tetragonal BiOBr: theory against experiment

Lattice constant a. Calculations give 3.927 Å with r²SCAN, 3.985 Å with rVV10, 3.944 Å with rev-vdW-DF2, 3.883 Å with LDA, 3.941 Å with vdW-DF3-opt2, 3.936 Å with PBE+D3(BJ), 3.914 Å with r²SCANh, 3.926 Å with vdW-DF-cx, 3.95 Å with PBE, 3.905 Å with PBEsol, 3.919 Å with r²SCAN+D4, 3.905 Å with PBE0, 3.897 Å with HSE06+D3 and 3.905 Å with HSE06. In the lab it is 3.915 Å (tetragonal) and 3.916 Å (PbFCl type).

Lattice constant c. Calculations give 8.304 Å with PBEsol, 9.011 Å with HSE06, 8.274 Å with r²SCAN+D4, 8.17 Å with rev-vdW-DF2, 7.952 Å with revPBE+D3, 8.166 Å with r²SCAN+D3(BJ), 8.533 Å with r²SCANh, 7.886 Å with LDA, 9.169 Å with PBE0, 8.201 Å with r²SCAN+D3, 8.526 Å with LAK, 9.454 Å with PBE, 8.178 Å with optB86b-vdW and 8.532 Å with r²SCAN. Measurements give 8.116 Å (tetragonal) and 8.077 Å (PbFCl type).

Formation energy. Calculations give -1.224 eV/atom with LAK, -1.123 eV/atom with PBE0, -1.243 eV/atom with r²SCAN, -1.162 eV/atom with HSEsol, -1.303 eV/atom with LDA, -0.947 eV/atom with HSE06, corrected for spin-orbit coupling, -1.107 eV/atom with HSE06, -1.083 eV/atom with r²SCAN, corrected for spin-orbit coupling, -1.242 eV/atom with vdW-DF3-opt2, -1.213 eV/atom with vdW-DF-cx, -1.257 eV/atom with optB88-vdW, -1.179 eV/atom with PBEsol, -1.275 eV/atom with r²SCAN+D3 and -1.124 eV/atom with PBE. Experiment gives -297 kJ/mol, or -1.03 eV/atom (formation enthalpy).

Debye temperature. Calculations give 222 K with r²SCAN+rVV10. Measurements give 168 K (matlockite (PbFCl type), single crystal).

Density. Calculations give 7.996 g/cm³ with PBEsol, 8.056 g/cm³ with PBE+D3(BJ), 8.13 g/cm³ with vdW-DF-cx, 7.98 g/cm³ with optB86b-vdW, 6.87 g/cm³ with PBE, 8.08 g/cm³ with r²SCAN+rVV10, 8.043 g/cm³ with r²SCAN+D3(BJ), 8.45 g/cm³ with HSE06+D3, 7.94 g/cm³ with rev-vdW-DF2, 8.03 g/cm³ with HSEsol, 8.52 g/cm³ with LDA, 7.24 g/cm³ with HSE06, 7.97 g/cm³ with r²SCAN+D4 and 7.69 g/cm³ with r²SCAN. In the lab it is 8.11 g/cm³ (tetragonal) and 8.082 g/cm³ (tetragonal, 288 K).

Volume. Calculations give 21.11 Å³/atom with PBEsol, 20.98 Å³/atom with r²SCAN+D3, 19.81 Å³/atom with LDA, 21.02 Å³/atom with HSEsol, 20.69 Å³/atom with PET-OMat-S+D3(BJ) (machine-learned potential), 21.93 Å³/atom with r²SCAN, 20.65 Å³/atom with SevenNet-l3i5+D3(BJ) (machine-learned potential), 23.31 Å³/atom with HSE06, 24.57 Å³/atom with PBE, 23.3 Å³/atom with PBE0, 20.64 Å³/atom with MACE-MPA-0+D3(BJ) (machine-learned potential), 20.73 Å³/atom with CHGNet 0.3.0+D3(BJ) (machine-learned potential), 23.68 Å³/atom with BEEF-vdW and 19.97 Å³/atom with HSE06+D3. Measurements give 20.64 Å³/atom (diffraction).

Band gap. Calculations give 3.25 eV with GW (G₀W₀@LDA), 3.52 eV with DD-r²SCANH, 3.48 eV with HISS, on the r²SCAN+rVV10 structure, 3.08 eV with HSE06, 2.63 eV with r²SCAN, 3.96 eV with PBE0, 2.12 eV with PBEsol, 2.21 eV with revPBE+D3, 3.74 eV with PBE0@PBE, 3.13 eV with DD-r²SCANH with spin-orbit coupling, on the r²SCAN+rVV10 structure, 1.87 eV with rev-vdW-DF2+SOC, 2.36 eV with PBE, 3.07 eV with HSE06@PBE and 3.72 eV with PBE0, on the r²SCAN+rVV10 structure. In the lab it is 2.8 eV (matlockite (PbFCl type), approximate) and 2.75 eV (indirect).

Direct gap. Calculations give 2.79 eV with r²SCAN+D3, 4.44 eV with r²SCAN0, 2.37 eV with PBE+D3, 2.23 eV with LDA, 4.30 eV with PBEsol-1/2, on the r²SCAN+rVV10 structure, 3.67 eV with GW (G₀W₀@LDA), 2.84 eV with r²SCAN, 3.55 eV with GW (G₀W₀@PBE), 2.46 eV with r²SCAN, corrected for spin-orbit coupling, 4.43 eV with PBE0, 3.59 eV with TASK, on the r²SCAN+rVV10 structure, 3.30 eV with HSE06, 2.33 eV with PBEsol+U and 2.36 eV with PBEsol. Measurements give 3.0 eV (smallest direct gap, 293 K, optical absorption).